Simulation summary

Calculations on BaSrZr₂O₆ in No. 160 with r2SCAN yield a volume of 14.6 Å³/atom.

With PBEsol, we obtain for RbNaRhF6 in P312 a volume of 18.2 Å³/atom.

With PET-OMAD-S (machine-learned potential), we obtain for CuCd₂ScTe₄ in No. 5 a volume of 31.8 Å³/atom.

Calculations on RbCuC2 in P42/mmc with HSE06 yield a volume of 26.0 Å³/atom. In the lab, it shows a volume of 25.13 Å³/atom (diffraction).

With MACE-MPA-0 (machine-learned potential), we obtain for Sc₅Co₄Pd in No. 123 (-1% biaxial strain parallel to (001)) a volume of 15.6 Å³/atom.

Calculations on KLiZn₃O₄ in No. 8 (+0.5% biaxial strain parallel to (001)) with PBEsol yield a volume of 12.3 Å³/atom.

Calculations on TaNbWS₆ in No. 8 with rev-vdW-DF2 yield a volume of 19.2 Å³/atom.

Calculations on Ba₂OsP₂ in No. 139 (P = 2 GPa) with PBEsol yield a volume of 27.8 Å³/atom.

Calculations on LaMnAl₆ in No. 123 with SCAN+rVV10 yield a volume of 19.4 Å³/atom.

With HISS, we obtain for CoAu4Cu3 in Pmmm (remark: doubtful: it relaxed to a cell whose proportions differ from the given one's by over 8%) a volume of 15.0 Å³/atom.

With r2SCAN, we obtain for iron digermanide in No. 12 (remark: doubtful) a volume of 14.5 Å³/atom.

With BEEF-vdW, we obtain for Sc2PdGa2 in P4/mbm a volume of 18.6 Å³/atom.